Relaxed structures from a DFT study of B on Se's site in Bi2Se3 (R-3m)

They can include metastable forms and reference structures, such as a clean host or a free molecule. Learned potentials proposed many of the starting structures, and made any amorphous part.

A periodic cell (BBi20Se29, charge -3), relaxed in r2SCAN+rVV10:
50
Lattice="-10.3616 3.5894 0 -4.1447 -4.7858 -9.76 -6.217 -5.9823 9.76" pbc="T T T"
Bi -12.648 -2.273 -8.14
Bi -8.317 -2.441 -7.764
Se -6.152 -3.628 -6.351
Se -14.494 -3.535 -6.357
Se -12.448 -0.017 -6.379
Se -10.349 -3.568 -6.301
Se -16.6 -4.792 -3.461
Se -12.421 -4.804 -3.52
Se -8.281 -4.808 -3.491
Se -14.48 -1.193 -3.507
Se -6.219 -1.216 -3.514
Se -10.362 -1.182 -3.434
Bi -14.563 -5.991 -2.02
Bi -10.378 -5.998 -1.951
Bi -12.391 -2.378 -1.973
Bi -8.322 -2.376 -1.957
Bi -6.193 -6.041 -1.948
Bi -4.162 -2.404 -1.929
Bi -18.896 -6.117 -1.608
Bi -10.347 1.447 -1.634
Se -16.537 -7.186 -0.008
Se -12.42 -7.145 -0.002
Se -8.259 -7.136 -0.002
Se -14.513 -3.597 -0.005
Se -10.36 -3.589 -0.002
Se -6.205 -3.581 0.002
Se -12.458 -0.042 -0.002
Se -8.295 -0.035 0
Se -4.179 0.006 0.005
Bi -10.365 -8.632 1.628
Bi -1.816 -1.064 1.603
Bi -16.552 -4.776 1.924
Bi -10.338 -1.184 1.946
Bi -14.522 -1.14 1.944
Bi -12.395 -4.804 1.954
Bi -8.327 -4.801 1.969
Bi -6.151 -1.193 2.015
Se -10.356 -5.996 3.43
Se -14.499 -5.963 3.512
Se -6.237 -5.987 3.501
Se -12.436 -2.369 3.486
Se -8.296 -2.374 3.516
Se -4.117 -2.388 3.459
Se -14.564 -3.552 6.347
Se -10.373 -3.612 6.296
Se -8.265 -7.164 6.372
Se -6.221 -3.645 6.353
Bi -12.398 -4.741 7.759
Bi -8.061 -4.914 8.142
B -16.576 -2.392 9.758

A periodic cell (BBi20Se29, charge -1), relaxed in r2SCAN+rVV10 with forces of up to 0.20 eV/Å left:
50
Lattice="-10.3616 3.5894 0 -4.1447 -4.7858 -9.76 -6.217 -5.9823 9.76" pbc="T T T"
Bi -12.358 -2.43 -7.803
Bi -8.219 -2.436 -7.709
Se -12.505 -0.008 -6.473
Se -6.048 -3.639 -6.411
Se -14.472 -3.582 -6.271
Se -10.431 -3.602 -6.247
Se -16.418 -4.633 -3.619
Se -12.335 -4.834 -3.483
Se -8.328 -4.83 -3.491
Se -6.22 -1.256 -3.502
Se -14.431 -1.137 -3.537
Se -10.363 -1.123 -3.43
Bi -14.503 -5.943 -2.094
Bi -6.127 -5.974 -2.023
Bi -12.339 -2.321 -1.97
Bi -8.377 -2.344 -1.969
Bi -4.185 -2.457 -1.886
Bi -10.323 -5.945 -1.836
Bi -18.35 -6.117 -1.69
Bi -10.408 1.949 -1.699
Se -12.538 -7.137 0.024
Se -8.14 -7.148 -0.023
Se -14.521 -3.589 -0.008
Se -10.366 -3.595 0.016
Se -6.229 -3.582 0.016
Se -8.303 -0.067 0.027
Se -12.44 -0.044 0.01
Se -16.428 -7.276 0.08
Se -4.261 -0.071 0.127
Bi -10.333 -8.63 1.236
Bi -14.519 -1.245 1.828
Bi -6.346 -1.276 1.927
Bi -8.34 -4.865 2.031
Bi -16.509 -4.807 1.958
Bi -12.383 -4.816 2.02
Bi -2.141 -1.281 2.013
Bi -10.383 -1.212 1.952
Se -10.362 -6.068 3.427
Se -6.212 -6.005 3.516
Se -12.467 -2.357 3.483
Se -4.131 -2.417 3.507
Se -14.459 -6.005 3.568
Se -8.332 -2.432 3.566
Se -10.604 -3.524 6.186
Se -8.363 -7.143 6.314
Se -14.527 -3.593 6.289
Se -6.217 -3.945 6.914
Bi -12.499 -4.839 7.783
Bi -8.62 -4.884 8.062
B -6.218 -5.191 8.747

A periodic cell (BBi20Se29, charge -1, atomic moments summing to 1.1 μB), relaxed in r2SCAN+rVV10:
50
Lattice="-10.3616 3.5894 0 -4.1447 -4.7858 -9.76 -6.217 -5.9823 9.76" pbc="T T T"
Bi -12.61 -2.282 -8.044
Bi -8.331 -2.401 -7.812
Se -6.179 -3.61 -6.332
Se -14.497 -3.547 -6.339
Se -10.433 -3.529 -6.344
Se -12.456 -0.017 -6.347
Se -12.44 -4.791 -3.507
Se -8.304 -4.795 -3.505
Se -14.503 -1.207 -3.503
Se -6.21 -1.208 -3.504
Se -16.65 -4.846 -3.427
Se -10.371 -1.131 -3.417
Bi -14.531 -6.004 -1.97
Bi -12.413 -2.372 -1.954
Bi -8.314 -2.373 -1.953
Bi -10.375 -5.967 -1.936
Bi -6.222 -6.016 -1.939
Bi -4.163 -2.418 -1.922
Bi -18.814 -6.075 -1.751
Bi -10.351 1.406 -1.736
B -10.361 -10.765 -0.002
Se -16.552 -7.18 -0.001
Se -12.434 -7.16 -0.002
Se -8.276 -7.149 -0.008
Se -14.519 -3.587 0.001
Se -10.358 -3.591 -0.002
Se -6.198 -3.592 -0.005
Se -12.442 -0.029 0.005
Se -8.282 -0.02 -0.003
Se -4.165 0 -0.001
Bi -10.365 -8.59 1.731
Bi -1.9 -1.105 1.748
Bi -16.552 -4.763 1.917
Bi -14.493 -1.166 1.934
Bi -10.339 -1.214 1.931
Bi -12.401 -4.809 1.95
Bi -8.304 -4.809 1.953
Bi -6.184 -1.181 1.967
Se -10.346 -6.046 3.416
Se -4.065 -2.336 3.422
Se -14.505 -5.97 3.499
Se -6.211 -5.974 3.497
Se -12.412 -2.383 3.497
Se -8.277 -2.389 3.504
Se -8.259 -7.163 6.342
Se -14.539 -3.57 6.329
Se -10.285 -3.649 6.338
Se -6.217 -3.633 6.335
Bi -12.383 -4.778 7.807
Bi -8.1 -4.902 8.044

A periodic cell (BBi20Se29, charge +1), relaxed in r2SCAN+rVV10:
50
Lattice="-10.3616 3.5894 0 -4.1447 -4.7858 -9.76 -6.217 -5.9823 9.76" pbc="T T T"
Bi -12.397 -2.385 -7.923
Bi -8.233 -2.305 -7.944
Se -10.355 -3.49 -6.436
Bi -6.251 -5.979 -6.337
Se -12.398 0.017 -6.341
Se -14.131 -3.776 -6.226
Se -6.189 -3.155 -6.241
Se -14.457 -1.203 -3.567
Se -16.577 -4.816 -3.51
Se -12.342 -4.727 -3.519
Se -8.231 -4.748 -3.548
Se -10.343 -1.09 -3.463
Se -6.184 -1.112 -3.536
Bi -12.368 -2.389 -2.061
Bi -4.134 -2.365 -2.089
Bi -14.483 -6.004 -2.01
Bi -10.295 -5.951 -1.982
Bi -6.192 -6.018 -2.01
Bi -8.289 -2.315 -1.995
Bi -18.806 -6.064 -1.931
Bi -10.304 1.54 -1.935
Se -12.357 -7.154 -0.096
Se -8.243 -7.194 -0.119
Se -16.567 -7.136 -0.108
Se -10.306 -3.605 -0.103
Se -6.146 -3.548 -0.087
Se -8.303 0.03 -0.064
Se -14.463 -3.58 -0.046
Se -3.8 -0.206 0.173
Se -12.435 0.458 0.173
B -2.589 -1.464 1.076
Bi -10.311 -8.336 1.848
Bi -16.558 -4.801 1.817
Bi -12.416 -4.752 1.808
Bi -8.226 -4.793 1.776
Bi -6.271 -1.234 1.822
Bi -14.523 -1.24 1.91
Bi -10.334 -1.179 1.855
Se -10.272 -6.014 3.338
Se -6.193 -6.013 3.398
Se -14.479 -5.943 3.377
Se -12.397 -2.388 3.435
Se -8.316 -2.419 3.368
Se -4.57 -2.582 3.584
Se -8.236 -7.136 6.171
Se -14.442 -3.601 6.153
Se -6.225 -3.615 6.196
Se -10.257 -3.646 6.323
Bi -12.403 -4.711 7.712
Bi -7.924 -4.908 7.884

A periodic cell (BBi20Se29, charge +3), relaxed in r2SCAN+rVV10:
50
Lattice="-10.3616 3.5894 0 -4.1447 -4.7858 -9.76 -6.217 -5.9823 9.76" pbc="T T T"
Bi -8.222 -2.303 -7.913
Bi -12.396 -2.389 -7.844
Se -10.367 -3.495 -6.39
Bi -6.255 -5.982 -6.343
Se -12.394 0.037 -6.296
Se -14.136 -3.782 -6.195
Se -6.187 -3.164 -6.204
Se -14.476 -1.218 -3.561
Se -16.619 -4.833 -3.524
Se -12.359 -4.705 -3.478
Se -8.267 -4.731 -3.546
Se -10.329 -1.094 -3.548
Se -6.181 -1.131 -3.522
Bi -10.289 1.244 -2.164
Bi -4.105 -2.372 -2.11
Bi -18.581 -5.945 -2.026
Bi -10.294 -5.947 -1.958
Bi -6.223 -5.938 -1.97
Bi -12.428 -2.4 -2.006
Bi -8.239 -2.349 -1.952
Bi -14.426 -5.983 -1.886
Se -12.401 -7.165 -0.102
Se -8.248 -7.189 -0.109
Se -16.536 -7.141 -0.097
Se -14.464 -3.583 -0.083
Se -10.31 -3.587 -0.091
Se -6.166 -3.547 -0.107
Se -8.283 0.055 -0.102
Se -3.803 -0.207 0.186
Se -12.403 0.469 0.175
B -2.612 -1.478 1.077
Bi -12.411 -4.754 1.814
Bi -8.225 -4.78 1.793
Bi -6.278 -1.222 1.842
Bi -10.308 -8.334 1.933
Bi -16.562 -4.798 1.851
Bi -14.521 -1.222 1.924
Bi -10.34 -1.184 1.862
Se -10.283 -6.003 3.359
Se -6.179 -6.005 3.406
Se -14.475 -5.934 3.386
Se -12.391 -2.375 3.421
Se -8.317 -2.408 3.376
Se -4.574 -2.586 3.58
Se -8.26 -7.17 6.088
Se -14.343 -3.636 6.157
Se -10.223 -3.627 6.237
Se -6.211 -3.596 6.198
Bi -8.205 -4.774 7.654
Bi -12.417 -4.782 7.783

A periodic cell (BBi20Se29, charge -2, atomic moments summing to 0.6 μB), relaxed in r2SCAN+rVV10:
50
Lattice="-10.3616 3.5894 0 -4.1447 -4.7858 -9.76 -6.217 -5.9823 9.76" pbc="T T T"
Bi -12.635 -2.288 -8.107
Bi -8.337 -2.422 -7.786
Se -14.515 -3.542 -6.351
Se -12.462 -0.008 -6.368
Se -10.351 -3.563 -6.294
Se -6.156 -3.625 -6.349
Se -12.438 -4.802 -3.518
Se -8.288 -4.8 -3.491
Se -14.495 -1.206 -3.506
Se -6.215 -1.213 -3.514
Se -16.663 -4.838 -3.414
Se -10.373 -1.157 -3.425
Bi -14.552 -6.008 -2.001
Bi -12.407 -2.379 -1.96
Bi -8.315 -2.374 -1.955
Bi -10.382 -5.981 -1.941
Bi -6.213 -6.02 -1.931
Bi -4.156 -2.409 -1.938
Bi -18.864 -6.114 -1.678
Bi -10.33 1.411 -1.684
Se -16.543 -7.188 -0.002
Se -12.428 -7.149 -0.008
Se -8.27 -7.141 -0.001
Se -14.511 -3.593 0
Se -10.358 -3.591 -0.002
Se -6.207 -3.586 -0.003
Se -12.447 -0.038 -0.001
Se -8.289 -0.032 0.005
Se -4.173 0.007 -0.002
Bi -10.385 -8.594 1.679
Bi -1.85 -1.066 1.673
Bi -16.559 -4.77 1.934
Bi -14.502 -1.159 1.927
Bi -10.333 -1.2 1.936
Bi -12.401 -4.807 1.951
Bi -8.309 -4.803 1.958
Bi -6.163 -1.172 1.996
Se -10.345 -6.024 3.421
Se -4.053 -2.341 3.411
Se -14.5 -5.968 3.509
Se -6.218 -5.972 3.502
Se -12.429 -2.381 3.487
Se -8.277 -2.378 3.513
Se -14.561 -3.555 6.344
Se -10.368 -3.614 6.291
Se -6.201 -3.64 6.347
Se -8.253 -7.173 6.364
Bi -12.379 -4.759 7.78
Bi -8.077 -4.895 8.107
B -16.576 -2.392 9.758

A periodic cell (BBi20Se29, atomic moments summing to 0.6 μB), relaxed in r2SCAN+rVV10:
50
Lattice="-10.3616 3.5894 0 -4.1447 -4.7858 -9.76 -6.217 -5.9823 9.76" pbc="T T T"
Bi -8.237 -2.358 -7.873
Bi -12.36 -2.469 -7.744
Se -12.55 -0.05 -6.387
Se -10.32 -3.559 -6.281
Se -6.179 -3.53 -6.241
Se -14.308 -3.72 -6.12
Se -12.398 -4.766 -3.472
Se -16.575 -4.745 -3.501
Se -8.266 -4.72 -3.494
Se -14.504 -1.16 -3.464
Se -6.219 -1.155 -3.492
Se -10.406 -1.076 -3.374
Bi -18.57 -5.894 -2.025
Bi -10.3 -5.912 -1.976
Bi -14.474 -5.977 -1.938
Bi -6.217 -5.922 -1.865
Bi -4.186 -2.378 -1.938
Bi -12.388 -2.332 -1.917
Bi -8.354 -2.276 -1.938
Bi -10.62 1.59 -1.539
Se -12.45 -7.156 -0.089
Se -16.552 -7.184 0.004
Se -8.276 -7.188 -0.034
Se -14.562 -3.593 0.014
Se -10.348 -3.6 -0.005
Se -6.171 -3.555 -0.009
Se -8.291 -0.019 0.047
Se -3.418 0.009 0.016
B -1.252 0 -0.014
Se -12.449 -0.018 0.101
Bi -10.57 -8.822 1.547
Bi -8.331 -4.912 1.925
Bi -16.608 -4.824 1.906
Bi -12.389 -4.825 1.947
Bi -10.333 -1.247 1.925
Bi -14.541 -1.253 1.977
Bi -6.188 -1.276 1.952
Bi -1.886 -1.275 2.201
Se -10.349 -6.073 3.375
Se -8.198 -2.413 3.45
Se -6.247 -6.052 3.511
Se -14.504 -6.002 3.484
Se -4.197 -2.464 3.541
Se -12.439 -2.415 3.491
Se -6.016 -3.51 6.121
Se -8.267 -7.234 6.229
Se -10.494 -3.498 6.198
Se -14.537 -3.612 6.4
Bi -8.129 -4.73 7.536
Bi -12.45 -4.718 7.801

A periodic cell (BBi20Se29, charge +2, atomic moments summing to 0.5 μB), relaxed in r2SCAN+rVV10:
50
Lattice="-10.3616 3.5894 0 -4.1447 -4.7858 -9.76 -6.217 -5.9823 9.76" pbc="T T T"
Bi -12.412 -2.375 -7.911
Bi -8.227 -2.308 -7.928
Se -10.372 -3.482 -6.426
Bi -6.25 -5.979 -6.344
Se -12.398 0.021 -6.33
Se -14.132 -3.772 -6.22
Se -6.179 -3.16 -6.228
Se -8.249 -4.731 -3.552
Se -14.465 -1.212 -3.566
Se -16.624 -4.836 -3.493
Se -12.353 -4.697 -3.498
Se -10.341 -1.052 -3.48
Se -6.181 -1.12 -3.532
Bi -4.118 -2.371 -2.101
Bi -18.703 -6.008 -1.969
Bi -6.213 -5.972 -1.989
Bi -10.295 -5.941 -1.977
Bi -12.409 -2.386 -2.02
Bi -8.26 -2.326 -1.969
Bi -10.292 1.391 -2.044
Bi -14.452 -5.993 -1.94
Se -12.38 -7.152 -0.106
Se -8.244 -7.183 -0.119
Se -16.543 -7.137 -0.106
Se -14.463 -3.581 -0.071
Se -10.307 -3.595 -0.1
Se -6.16 -3.548 -0.101
Se -8.29 0.033 -0.082
Se -3.812 -0.212 0.179
Se -12.424 0.458 0.173
B -2.599 -1.471 1.072
Bi -16.559 -4.8 1.833
Bi -12.411 -4.754 1.813
Bi -8.229 -4.788 1.79
Bi -6.276 -1.225 1.841
Bi -10.309 -8.361 1.86
Bi -14.521 -1.232 1.92
Bi -10.339 -1.183 1.863
Se -10.282 -6.03 3.329
Se -6.185 -6.011 3.405
Se -14.478 -5.942 3.38
Se -12.392 -2.383 3.436
Se -8.322 -2.414 3.378
Se -4.566 -2.587 3.583
Se -8.245 -7.155 6.128
Se -14.373 -3.623 6.161
Se -6.216 -3.603 6.189
Se -10.205 -3.663 6.311
Bi -12.406 -4.759 7.762
Bi -8.062 -4.835 7.769

A periodic cell (BBi20Se29, charge +5), relaxed in r2SCAN+rVV10:
50
Lattice="-10.3616 3.5894 0 -4.1447 -4.7858 -9.76 -6.217 -5.9823 9.76" pbc="T T T"
Bi -8.411 -2.28 -8.008
Bi -12.459 -2.421 -7.943
Se -10.53 -3.516 -6.414
Se -5.885 -3.757 -6.143
Se -14.543 -3.206 -6.137
Se -12.793 -0.19 -6.131
B -14.529 -1.191 -5.551
Se -8.356 -4.777 -3.566
Se -6.214 -1.184 -3.574
Se -10.35 -1.138 -3.553
Se -16.702 -4.904 -3.528
Se -12.43 -4.771 -3.54
Se -14.528 -1.224 -3.466
Bi -18.727 -6.032 -2.139
Bi -10.378 -6.021 -2.057
Bi -10.361 1.193 -2.105
Bi -14.467 -5.99 -1.971
Bi -6.396 -6.029 -1.966
Bi -12.315 -2.399 -1.982
Bi -8.2 -2.39 -1.974
Bi -4.129 -2.27 -1.989
Se -8.28 -7.215 -0.096
Se -6.204 -3.616 -0.088
Se -12.424 0.011 -0.053
Se -8.272 0.005 -0.075
Se -4.143 0.012 -0.112
Se -16.509 -7.193 0.04
Se -12.478 -7.167 -0.032
Se -14.568 -3.62 0.02
Se -10.369 -3.521 -0.022
Bi -16.44 -4.651 1.802
Bi -10.355 -1.354 1.764
Bi -6.27 -1.212 1.805
Bi -2.141 -1.226 1.797
Bi -10.369 -8.298 1.872
Bi -12.416 -4.813 1.912
Bi -8.18 -4.812 1.869
Bi -14.414 -1.174 1.901
Se -10.329 -6.063 3.411
Se -14.516 -5.974 3.397
Se -6.143 -5.936 3.436
Se -12.358 -2.396 3.439
Se -8.283 -2.425 3.381
Se -4.057 -2.295 3.395
Se -8.291 -7.171 6.142
Se -14.496 -3.642 6.106
Se -6.193 -3.575 6.095
Se -10.245 -3.638 6.222
Bi -12.454 -4.817 7.733
Bi -8.278 -4.795 7.688

A periodic cell (BBi20Se29, charge +4, atomic moments summing to 0.5 μB), relaxed in r2SCAN+rVV10:
50
Lattice="-10.3616 3.5894 0 -4.1447 -4.7858 -9.76 -6.217 -5.9823 9.76" pbc="T T T"
Bi -12.506 -2.406 -8.021
Bi -8.438 -2.292 -7.997
Se -10.532 -3.506 -6.453
Se -5.872 -3.763 -6.176
Se -14.541 -3.208 -6.18
Se -12.782 -0.204 -6.166
B -14.515 -1.194 -5.576
Se -8.343 -4.791 -3.571
Se -6.216 -1.176 -3.575
Se -16.677 -4.894 -3.504
Se -12.414 -4.777 -3.55
Se -14.517 -1.221 -3.491
Se -10.346 -1.138 -3.515
Bi -18.767 -6.05 -2.078
Bi -14.48 -5.994 -1.997
Bi -10.378 -6.024 -2.044
Bi -6.38 -6.041 -1.974
Bi -12.303 -2.397 -1.999
Bi -8.211 -2.392 -1.985
Bi -4.134 -2.267 -1.986
Bi -10.368 1.275 -2.022
Se -8.262 -7.203 -0.097
Se -6.197 -3.611 -0.086
Se -12.433 -0.001 -0.055
Se -8.293 -0.015 -0.067
Se -4.159 0.006 -0.109
Se -16.515 -7.188 0.031
Se -12.465 -7.166 -0.029
Se -14.566 -3.62 0.034
Se -10.373 -3.525 -0.014
Bi -2.095 -1.201 1.735
Bi -10.366 -8.341 1.812
Bi -16.436 -4.643 1.804
Bi -10.358 -1.356 1.777
Bi -6.257 -1.208 1.823
Bi -12.413 -4.823 1.923
Bi -8.186 -4.812 1.871
Bi -14.417 -1.154 1.901
Se -10.318 -6.08 3.388
Se -14.525 -5.981 3.407
Se -6.149 -5.933 3.439
Se -12.373 -2.397 3.446
Se -8.291 -2.43 3.39
Se -4.042 -2.283 3.371
Se -14.522 -3.624 6.131
Se -6.21 -3.595 6.133
Se -8.287 -7.16 6.16
Se -10.269 -3.643 6.259
Bi -12.453 -4.793 7.729
Bi -8.227 -4.829 7.761

A periodic cell (BBi20Se29, charge -3), relaxed in r2SCAN+rVV10:
50
Lattice="-10.3616 3.5894 0 -4.1447 -4.7858 -9.76 -6.217 -5.9823 9.76" pbc="T T T"
Bi -8.283 -2.375 -7.878
Bi -12.511 -2.264 -7.461
Se -6.276 -3.538 -6.353
Se -14.591 -3.711 -6.292
Se -10.362 -3.566 -6.279
Se -13.367 -0.561 -5.121
Se -16.555 -4.821 -3.552
Se -8.309 -4.714 -3.59
Se -12.462 -4.805 -3.521
Se -6.214 -1.194 -3.533
Se -10.293 -1.136 -3.495
B -14.305 -1.13 -3.439
Bi -5.924 -5.782 -2.431
Bi -4.1 -2.553 -2.153
Bi -12.598 -2.292 -2.079
Bi -10.334 -5.927 -1.989
Bi -14.473 -5.999 -1.879
Bi -18.59 -5.917 -1.938
Bi -8.291 -2.337 -1.943
Bi -10.329 1.238 -1.924
Se -14.444 -3.573 -0.064
Se -6.139 -3.569 -0.07
Se -20.68 -7.151 0.026
Se -16.639 -7.168 -0.043
Se -12.425 -7.179 -0.043
Se -8.354 -7.18 -0.012
Se -10.28 -3.641 -0.024
Se -12.398 0.036 -0.039
Se -4.132 0.011 0.005
Se -8.272 0.059 0.025
Bi -12.479 -4.822 1.821
Bi -8.278 -4.771 1.834
Bi -14.515 -1.233 1.846
Bi -10.37 -1.238 1.826
Bi -6.202 -1.197 1.816
Bi -16.807 -4.819 1.903
Bi -2.089 -1.145 1.882
Bi -9.963 -8.454 2.144
Se -10.267 -5.966 3.445
Se -6.175 -5.996 3.406
Se -14.547 -5.945 3.405
Se -12.416 -2.419 3.398
Se -8.275 -2.38 3.41
Se -4.152 -2.39 3.41
Se -8.197 -7.152 6.228
Se -14.446 -3.57 6.279
Se -10.339 -3.618 6.291
Se -6.224 -3.586 6.253
Bi -12.414 -4.793 7.846
Bi -8.234 -4.794 7.852

A periodic cell (BBi20Se29, charge -1), relaxed in r2SCAN+rVV10 with forces of up to 0.13 eV/Å left:
50
Lattice="-10.3616 3.5894 0 -4.1447 -4.7858 -9.76 -6.217 -5.9823 9.76" pbc="T T T"
Se -14.494 -1.199 -9.747
Bi -8.376 -2.381 -7.889
Bi -12.562 -2.407 -7.511
Se -14.607 -3.732 -6.268
Se -10.395 -3.604 -6.261
Se -6.4 -3.574 -6.287
Se -13.275 -0.416 -5.352
B -14.236 -1.042 -3.675
Se -8.255 -4.734 -3.573
Se -16.532 -4.852 -3.529
Se -12.425 -4.814 -3.502
Se -10.311 -1.172 -3.533
Se -6.258 -1.196 -3.522
Bi -5.828 -5.716 -2.594
Bi -12.538 -2.222 -2.263
Bi -4.093 -2.512 -2.219
Bi -14.497 -6.002 -1.941
Bi -10.289 -5.96 -1.914
Bi -18.616 -5.913 -1.89
Bi -8.273 -2.374 -1.905
Bi -10.343 1.257 -1.9
Se -6.164 -3.587 -0.071
Se -16.625 -7.166 -0.028
Se -8.317 -7.215 0.02
Se -10.311 -3.638 -0.007
Se -12.43 0.03 -0.028
Se -4.145 0.002 0.02
Se -12.332 -7.228 0.091
Se -14.488 -3.633 0.063
Se -8.278 0.085 0.059
Bi -16.429 -4.646 1.717
Bi -8.28 -4.812 1.803
Bi -6.228 -1.243 1.826
Bi -2.136 -1.217 1.834
Bi -12.381 -4.814 1.923
Bi -10.372 -1.271 1.864
Bi -14.467 -1.149 1.901
Bi -10.41 -8.46 2.188
Se -6.139 -5.97 3.404
Se -14.499 -5.931 3.415
Se -8.286 -2.42 3.415
Se -10.305 -5.971 3.517
Se -12.417 -2.396 3.462
Se -4.149 -2.381 3.466
Se -8.186 -7.112 6.238
Se -14.485 -3.583 6.305
Se -10.344 -3.605 6.293
Se -6.218 -3.589 6.299
Bi -12.425 -4.772 7.842
Bi -8.249 -4.788 7.887

A periodic cell (BBi20Se29, charge +1), relaxed in r2SCAN+rVV10 with forces of up to 0.11 eV/Å left:
50
Lattice="-10.3616 3.5894 0 -4.1447 -4.7858 -9.76 -6.217 -5.9823 9.76" pbc="T T T"
Bi -12.473 -2.398 -7.896
Bi -8.323 -2.382 -7.865
Se -10.399 -3.561 -6.307
Se -6.17 -3.625 -6.321
Se -14.53 -3.481 -6.263
Se -12.429 0.064 -6.345
Se -10.228 -0.945 -3.813
Se -12.569 -5.013 -3.721
Se -16.632 -4.701 -3.483
Se -8.327 -4.742 -3.506
Se -6.219 -1.231 -3.475
Bi -11.764 -2.742 -2.354
Bi -10.409 1.26 -2.07
Bi -14.589 -5.956 -2.032
Bi -10.401 -6.022 -1.996
Bi -8.309 -2.31 -2.048
Bi -18.666 -5.927 -1.927
Bi -6.183 -5.785 -1.94
Bi -4.245 -2.614 -1.888
B -13.563 -1.699 -1.225
Se -14.379 -3.247 -0.198
Se -12.578 -0.275 -0.163
Se -8.286 -7.082 -0.095
Se -16.578 -7.163 0.002
Se -12.465 -7.141 -0.025
Se -6.331 -3.563 0.012
Se -8.36 0.019 -0.002
Se -4.202 -0.012 -0.024
Se -10.299 -3.618 0.203
Bi -10.384 -8.353 1.791
Bi -12.413 -4.768 1.916
Bi -6.276 -1.145 1.897
Bi -16.589 -4.763 1.986
Bi -8.36 -4.796 1.988
Bi -10.373 -1.224 2.009
Bi -2.103 -1.167 1.956
Bi -14.587 -1.16 2.151
Se -14.524 -5.952 3.451
Se -10.478 -6.013 3.478
Se -12.464 -2.372 3.548
Se -8.319 -2.381 3.499
Se -4.19 -2.286 3.52
Se -6.223 -6.022 3.599
Se -8.417 -7.205 6.273
Se -10.444 -3.578 6.272
Se -6.258 -3.611 6.279
Se -14.531 -3.547 6.281
Bi -8.385 -4.808 7.834
Bi -12.482 -4.792 7.87
Se -6.266 -5.969 9.72

A periodic cell (BBi20Se29, charge +3), relaxed in r2SCAN+rVV10:
50
Lattice="-10.3616 3.5894 0 -4.1447 -4.7858 -9.76 -6.217 -5.9823 9.76" pbc="T T T"
Bi -12.259 -2.307 -7.835
Bi -8.238 -2.327 -7.781
Se -14.507 -3.502 -6.295
Se -10.304 -3.526 -6.234
Se -6.168 -3.535 -6.244
Se -12.432 0.086 -6.233
B -14.506 -4.179 -4.443
Se -12.785 -4.62 -3.612
Se -16.237 -4.526 -3.606
Se -10.478 -1.174 -3.466
Se -6.228 -1.172 -3.452
Se -8.172 -4.721 -3.423
Bi -10.421 1.19 -1.977
Bi -18.783 -6.089 -1.855
Bi -5.929 -5.657 -1.873
Bi -4.174 -2.384 -1.889
Bi -8.357 -2.32 -1.935
Bi -12.704 -2.102 -1.854
Bi -14.482 -6.018 -1.775
Bi -10.118 -6.028 -1.843
Se -10.27 -10.671 -0.077
Se -8.252 -7.073 -0.107
Se -12.405 -7.122 -0.034
Se -14.52 -3.51 0.037
Se -10.412 -3.512 0.018
Se -6.23 -3.521 0.041
Se -12.441 0.045 0.015
Se -4.113 0 0.002
Se -8.308 0.085 0.044
Se -16.587 -7.135 0.083
Bi -10.298 -8.315 1.931
Bi -8.311 -4.728 1.949
Bi -10.357 -1.3 1.878
Bi -6.286 -1.113 1.943
Bi -12.423 -4.755 1.973
Bi -14.516 -1.162 2.008
Bi -2.259 -1.086 1.964
Bi -16.523 -4.727 2.073
Se -10.362 -5.928 3.499
Se -6.225 -5.904 3.542
Se -12.416 -2.366 3.514
Se -8.291 -2.348 3.509
Se -4.183 -2.281 3.517
Se -14.504 -5.934 3.568
Se -8.353 -7.173 6.281
Se -14.538 -3.594 6.263
Se -6.175 -3.563 6.306
Se -10.391 -3.528 6.292
Bi -12.49 -4.767 7.804
Bi -8.336 -4.747 7.786

A periodic cell (BBi20Se29, charge -2, atomic moments summing to 0.6 μB), relaxed in r2SCAN+rVV10 with forces of up to 0.13 eV/Å left:
50
Lattice="-10.3616 3.5894 0 -4.1447 -4.7858 -9.76 -6.217 -5.9823 9.76" pbc="T T T"
Bi -8.321 -2.365 -7.908
Bi -12.526 -2.342 -7.489
Se -14.589 -3.72 -6.281
Se -10.364 -3.583 -6.275
Se -6.323 -3.545 -6.323
Se -13.311 -0.499 -5.216
Se -8.283 -4.709 -3.586
Se -16.536 -4.836 -3.542
Se -12.443 -4.799 -3.519
Se -10.312 -1.163 -3.498
Se -6.23 -1.195 -3.534
B -14.276 -1.084 -3.538
Bi -5.89 -5.759 -2.491
Bi -4.095 -2.53 -2.186
Bi -12.585 -2.267 -2.16
Bi -10.304 -5.939 -1.963
Bi -14.475 -6.003 -1.899
Bi -18.601 -5.902 -1.917
Bi -8.281 -2.353 -1.926
Bi -10.338 1.246 -1.909
Se -6.152 -3.577 -0.073
Se -20.696 -7.164 0.024
Se -16.616 -7.168 -0.046
Se -12.368 -7.203 0.019
Se -8.349 -7.196 -0.007
Se -14.526 -3.619 0.011
Se -10.289 -3.633 -0.027
Se -12.411 0.036 -0.026
Se -4.13 0.011 0.014
Se -8.267 0.093 0.051
Bi -16.644 -4.754 1.847
Bi -12.442 -4.809 1.85
Bi -8.284 -4.804 1.8
Bi -10.361 -1.256 1.846
Bi -6.211 -1.22 1.823
Bi -2.106 -1.192 1.844
Bi -14.492 -1.197 1.87
Bi -10.214 -8.478 2.214
Se -6.163 -5.982 3.406
Se -14.52 -5.928 3.405
Se -12.416 -2.41 3.426
Se -8.272 -2.408 3.408
Se -4.142 -2.388 3.434
Se -10.308 -5.964 3.472
Se -8.189 -7.132 6.232
Se -14.465 -3.578 6.295
Se -10.333 -3.61 6.288
Se -6.214 -3.587 6.266
Bi -12.416 -4.782 7.833
Bi -8.238 -4.789 7.865
